1. titanium iron germanide (TiFe6Ge6) [P6/mmm, No. 191]: PBE calculated band gap Eg 0.00 eV
2. quartz-type GaPO4: PBE+D3 calculated band gap Eg 4.89 eV; vs measured: band gap = 7.1 eV
3. Ca2Zn2S3Se [P3m1]: GW (G0W0@PBE) calculated band gap Eg 2.64 eV
4. rock-salt ZrN, at 6 GPa: TPSS calculated band gap Eg 0.00 eV; vs measured: ZrN (Fm-3m) at ambient pressure: band gap = 0 eV (a metal, no gap)
5. ordered Mo0.75W0.25Se2 [Imm2, No. 44]: GFN1-xTB (tight binding) (remark: doubtful: it relaxed to a cell whose proportions differ from the given one's by over 8%) calculated band gap Eg 1.11 eV
6. lanthanum lutetium scandium oxide (LaLuSc2O6) [P-3m1, No. 164], -0.5% biaxial strain in the (0001) plane: PBE calculated band gap Eg 3.12 eV
7. barium lead titanium oxide (BaPbTi2O6) [I4mm, No. 107]: optB88-vdW calculated band gap Eg 1.93 eV
8. lutetium tantalum oxide (LuTaO4) [Cmc2_1, No. 36], at 10 GPa: PBEsol calculated band gap Eg 3.39 eV
9. ordered Hf0.5Ti0.5O2 [P2_1/m, No. 11]: r2SCAN calculated band gap Eg 3.61 eV; vs measured: Hf0.5Ti0.5O2 (orthorhombic, Pbcn): optical gap = 3.42 eV (film, annealed, indirect allowed transition, XPS Hf:Ti 0.38:0.62, optical absorption)
10. Bi3SbSe3Te3 [R3m], +3% shear strain between [11-20] and [1-100]: rev-vdW-DF2 calculated band gap Eg 0.15 eV
11. ordered Sr0.25Ca0.75Si2 [C222, No. 21], -2.4% uniaxial strain along [010]: r2SCAN+D4 calculated band gap Eg 0.00 eV
12. ZnO [F-43m], +3% uniaxial strain along [111]: GW (G0W0@LDA) calculated band gap Eg 2.07 eV; vs measured: unstrained ZnO (zinc blende, F-43m): band gap = 3.27 eV
13. cubic perovskite CsCdF3 [Pm-3m], -1.6% biaxial strain in the (001) plane: PBE calculated band gap Eg 3.23 eV
14. Ta3SbO10 [Pm, No. 6]: PBE calculated band gap Eg 1.08 eV
15. ordered InP0.5As0.5 [P-4m2, No. 115], +0.8% biaxial strain in the (110) plane: PBE0 calculated band gap Eg 1.34 eV
16. SiGeO4 [P1], P1 order with 62% unlike pairs: HSE06@PBE calculated band gap Eg 6.16 eV
17. zinc telluride (ZnTe) [F-43m, No. 216]: HSE06@PBE calculated band gap Eg 1.90 eV; vs measured: band gap = 2.39 eV (2 K)
18. yttrium scandium gallium nitride (Y3Sc2Ga3N8) [Cm, No. 8], on the lattice of Y3Sc2In3N8: PBEsol calculated band gap Eg 1.21 eV
19. gallium phosphide (GaP), 2D sheet: LDA calculated band gap Eg 1.00 eV
20. LuY2O4Cl [P4/mmm, No. 123]: LDA calculated band gap Eg 1.06 eV
21. titanium vanadium oxide (TiV3O6) [R3, No. 146], +1% biaxial strain in the (0001) plane, other dimensions held: HSEsol calculated band gap Eg 0.00 eV
22. yttrium nickel boride (YNi4B) [P6/mmm, No. 191], +1.2% biaxial strain in the (10-10) plane: LDA calculated band gap Eg 0.00 eV; vs measured: unstrained YNi4B (P6/mmm): band gap = 0 eV (a metal, no gap)
23. WMoS2Se2 [P-6m2, No. 187], +1% uniaxial strain along [1-100]: GW (G0W0@PBE) calculated band gap Eg 1.00 eV; vs measured: WMoS2Se2 (alloy, P63/mmc): optical gap = 1.74 eV (nanostructure, UV-Vis absorbance)
24. Cd4Pb2S3Se3 [P3m1]: revTPSS calculated band gap Eg 1.41 eV